First-principles data

## Au2AsSe (space group R-3m), fixed Au2SbSe cell
DFT-HSE06 results
calculated bandgap energy: 0.00 eV

## CaSc2FeO6 (space group R-3)
DFT-r2SCAN results
E_form: -2.89 eV atom⁻¹

## Mg2LaAs2 (space group P-3m1)
LDA (VWN) results
near-Fermi-level density of states (DOS, window half-width ≈ 0.2 eV): 0.399 states/eV per atom

## Cs2YScSe4 (space group P-3m1), +3.6% (11-20) biaxial strain
DFT-PBEsol results
calculated E_g (direct): 1.780 eV

## Ti2TaAl3 (space group Cmmm), -2.4% axial strain in the [100] direction
PET-MAD-S 1.6 (machine-learned potential) results
strain-induced change in total energy: 2.125 meV/atom
applied uniaxial stress (σ > 0 for tension): -1.718 GPa

## Sb2Te3 (space group R-3c), +1% uniaxial strain along [1-100]
DFT-PBEsol results
calculated bandgap energy: 0.00 eV
measured: unstrained Sb2Te3 (rhombohedral tetradymite-type, R-3m): band gap = 0.24 eV (300 K, tunnelling spectroscopy)

## Sr2Cu2ZrSe5 (space group C2/m), +3% uniaxial strain along [010], other dimensions held
GW (G0W0@r2SCAN) results
calculated E_g (direct): 0.835 eV

## HfZrNb2Ga2 (space group P4/mmm)
DFT-r2SCAN results
cell length a: 3.844 Å
lattice parameter c: 15.12 Å
density: 8.847 g/cm3
average distance from each atom to its closest neighbor: 2.768 Å

## FeRh4ZnCd2 (space group P4/mmm)
DFT-HSE06 results
remark: not the ground state
calculated bandgap energy: 0.00 eV

## Ba3CaHf2O8 (space group P-3m1)
SevenNet-l3i5 (machine-learned potential) results
volume per atom: 18.5 A^3/atom

## thortveitite-type copper pyroarsenate, +1.6% axial strain in the [001] direction
HSEsol results
net magnetic moment μ: 0.18 μB/atom

## Ba2AgSbO6 (space group I4/m), +2.4% axial strain in the [001] direction
DFT-HSE06 results
average strain perpendicular to the loading direction: -0.583 %